{"formula": "Li6VBr4Cl4", "sg": "I4/mmm", "xc": "DFT-r2SCAN", "formation energy [eV per atom]": -1.87}
{"formula": "Sc3Al2N5", "sg": "C2/m", "case": "neutral Al vacancy, 30-atom cell", "xc": "DFT-r2SCAN", "avg. 1NN radial relaxation around the defect (+ outward, − inward) [angstrom]": 0.168, "maximum host-atom displacement [angstrom]": 0.237}
{"formula": "Al6As3SbP2", "sg": "Cm", "case": "V_Al^{×} (site 1 of 4), cell size N_atoms = 36", "xc": "DFT-PBEsol", "avg. 1NN radial relaxation around the defect (+ outward, − inward) [angstrom]": 0.000, "maximum host-atom displacement [angstrom]": 0.771}
{"formula": "LiFeP", "sg": "P4/nmm", "case": "Cu_Fe, sublattice concentration 1/8", "xc": "vdW-DF-cx", "remark": "doubtful: it includes the strain energy of another functional's geometry", "ΔE_sub [eV]": 0.81}
{"formula": "MgZnO2", "sg": "P3m1", "case": "neutral O vacancy (next to 1 Mg and 3 Zn), 32-atom cell", "xc": "DFT-r2SCAN", "calculated largest Eg near the Fermi energy [eV]": 2.043, "calculated energy separation between the highest filled and lowest empty states [eV]": 2.043, "experiment": "Mg0.5Zn0.5O (alloy): band gap = 4.5 eV (film)"}
{"formula": "RuNiAl2", "sg": "P4/mmm", "xc": "SevenNet-l3i5 (machine-learned potential)", "formation energy [eV per atom]": -0.65}
{"formula": "TaWMoS6", "sg": "Cm", "case": "sheet, 2 layers", "xc": "r2SCAN+D3(BJ)", "cleavage energy Ecl [J/m²]": 0.50}
{"formula": "WTiO4", "sg": "Pmma", "case": "(100) surface, 7.9 Å film", "xc": "DFT (LDA)", "density of electronic states g(E) within roughly 0.2 eV on either side of the Fermi level [states/eV per atom]": 0.268}
{"formula": "InS", "sg": "P6_3/mmc", "case": "sheet, thickness of 2 layers", "xc": "PBE+D3(BJ)+SOC", "CBM depth below vacuum [eV]": 4.74}
{"formula": "3R-WS2", "sg": "R3m", "case": "sheet, 2 layers", "xc": "HSE06@PBE", "remark": "doubtful: the step to a band edge, which was taken from another method's bands, may not hold here", "calculated VBM–CBM gap [eV]": 2.01, "experiment": "WS2 (R3m): band gap = 2.38 eV (nanostructure, 1 layer, 295 K, scanning tunnelling spectroscopy)"}
{"formula": "CdZnS2", "sg": "P-4m2", "xc": "DFT-PBE", "calculated VBM–CBM gap [eV]": 1.36}
{"formula": "Co4Ni3Cu5", "sg": "Pmm2", "xc": "DFT-r2SCAN", "calculated VBM–CBM gap [eV]": 0.00}
{"formula": "AuAgAl(11-20) surface", "sg": "R3m", "case": "film thickness 7.4 Å", "xc": "DFT (LDA)", "remark": "doubtful: it includes the strain energy of another functional's geometry", "surface formation energy [J/m²]": 1.22}
{"formula": "Sr2BrCl2I", "sg": "P-6m2", "xc": "HSE06@PBE", "calculated VBM–CBM gap [eV]": 3.93}
{"formula": "NiZnAl4", "sg": "I422", "case": "Ag_Zn, sublattice concentration 1/4", "xc": "r2SCAN+SOC", "density of electronic states g(E) within roughly 0.4 eV on either side of the Fermi level [states/eV per atom]": 0.365}
{"formula": "Na4MnNiCl8", "sg": "P2/m", "xc": "WC+U", "maximum local spin moment [μB]": 4.658}